Calculated properties

trigonal Cd2Pb3SnS6 [P3m1] | PET-MAD-S 1.6 (machine-learned potential) | volume per atom 24.1 Å3/atom
Sr2TiRuO6 [P4/mmm], P4/mmm order with 67% unlike pairs | r2SCAN meta-GGA | volume per atom 11.9 Å3/atom
monoclinic Cd6S2Se3Te [Pm], uniaxial strain ∥ [001]: +0.8% | Stillinger-Weber (force field) | volume per atom 27.8 Å3/atom
CuGe4Se3Te2 [I4mm] | GGA-PBEsol | volume per atom 22.1 Å3/atom
orthorhombic CTe2 [Cmce], pressurized to 0.5 GPa | DFT-LDA | volume per atom 26.3 Å3/atom
monoclinic Rb2Al2As2O [C2/m] | PBEsol+D3(BJ) | volume per atom 22.5 Å3/atom
monoclinic TiSn3S4Te4 [C2] | GGA-PBEsol | volume per atom 26.7 Å3/atom
trigonal CaRh2S6 [P-31m] | PET-OMAD-S (machine-learned potential) | volume per atom 18.1 Å3/atom
rhombohedral In6AlAs6P [R3m] | SOGGA | volume per atom 26.7 Å3/atom
tetragonal La2Ni4P3 [I-4m2] | HISS+SOC | volume per atom 16.1 Å3/atom
L12 TiIr3 [Pm-3m], at 4 GPa | HISS | volume per atom 13.8 Å3/atom [measured: TiIr3 (Pm-3m) at ambient pressure: volume = 14.36 Å³/atom (diffraction)]
monoclinic ordered Bi2S1.5Te1.5 [Cm], (0001) biaxial strain, ε = +1.5% | r2SCAN+D3(BJ) | volume per atom 30.6 Å3/atom
cubic V3Fe [Pm-3n] | r2SCAN+rVV10 | volume per atom 12.2 Å3/atom
orthorhombic Ru4Cu [Immm], (001) biaxial strain, ε = +1.2% | GGA-PBEsol | volume per atom 13.3 Å3/atom
rhombohedral Pt3Tl2SeS [R3m] | r2SCAN meta-GGA (remark: doubtful: it relaxed to a cell whose proportions differ from the given one's by over 8%) | volume per atom 22.2 Å3/atom
rhombohedral ordered PbS0.5Te0.5 [R-3m], R-3m-type order, 25% pairs of dissimilar atoms | HSE06 hybrid DFT | volume per atom 30.3 Å3/atom
trigonal In2NSb [P3m1] | GGA-PBEsol | volume per atom 21.9 Å3/atom
monoclinic LiGeBiSe3 [Cm] | HSE06 hybrid DFT | volume per atom 24.3 Å3/atom
triclinic C16H11N3 [P-1], pressurized to 3 GPa | rVV10 | volume per atom 8.3 Å3/atom [measured: C16H11N3 (P-1) at ambient pressure: volume = 9.89 Å³/atom (293 K, diffraction)]
tetragonal Os4FeGa5 [P4/mmm], (110) biaxial strain, ε = +0.8% | GGA-PBEsol | volume per atom 13.5 Å3/atom
tetragonal WRu5Al4 [P4/mmm] | HSE06 hybrid DFT | volume per atom 13.5 Å3/atom
trigonal Mg2Ga2S5 [P-3m1], (0001) biaxial strain, ε = -2% | PET-OMat-S+D3(BJ) (machine-learned potential) | volume per atom 19.3 Å3/atom
orthorhombic Ge5Si4C [Imm2] | PET-OMat-S (machine-learned potential) | volume per atom 19.6 Å3/atom
orthorhombic Ta5Al [Cmmm] | MACE-MPA-0 (machine-learned potential) | volume per atom 17.7 Å3/atom